Au4 In2 Rb1 (I4/mcm), under uniaxial strain of +1.6% in the [001] direction | PBE | volume: 24.8 Å³ per atom; vs experimental value: unstrained Au4 In2 Rb1 (I4/mcm): volume = 23.06 Å³/atom (293 K, diffraction)
Ge4 Se1 Sn1 Te4 (R3m), under uniaxial strain of +0.75% in the [0001] direction | PBEsol | volume: 26.4 Å³ per atom
2H-WTe₂ | LDA | volume: 23.9 Å³ per atom
Ga2 La1 (Imma) | MACE-MPA-0 (machine-learned potential) | volume: 23.3 Å³ per atom; vs experimental value: Ga2 La1 (P6/mmm): volume = 23.71 Å³/atom (diffraction)
MoSe2 (Pa-3) | MACE-MPA-0 (machine-learned potential) | volume: 19.6 Å³ per atom
In1 Sn5 (F222), biaxially strained by +1% in the (001) plane | PBE | volume: 28.7 Å³ per atom
CuAu-type CuInSe₂, under uniaxial strain of +3% in the [001] direction | PBE | volume: 25.6 Å³ per atom; vs experimental value: unstrained CuInSe2 (I-42d): volume = 24.30 Å³/atom (293 K, diffraction)
Hf3 N4 Nb1 (C2/m), biaxially strained by -2.4% in the (010) plane | PET-OMat-S (machine-learned potential) | volume: 11.2 Å³ per atom
cinnabar-type HgTe (P3₁21) | SevenNet-l3i5 (machine-learned potential) | volume: 29.9 Å³ per atom; vs experimental value: HgTe (F-43m): volume = 33.85 Å³/atom (diffraction)
Al12 Mo2 Nb1 Ta1 (Pmmm), under uniaxial strain of -1.2% in the [100] direction | r²SCAN | volume: 15.2 Å³ per atom
Mn1 N1 V1 (I4₁md), under uniaxial strain of +4.5% in the [100] direction | PBE (remark: doubtful) | volume: 10.4 Å³ per atom
ordered GaP₀.₇₅As₀.₂₅ (Pmm2) | GFN1-xTB (tight binding) | volume: 22.8 Å³ per atom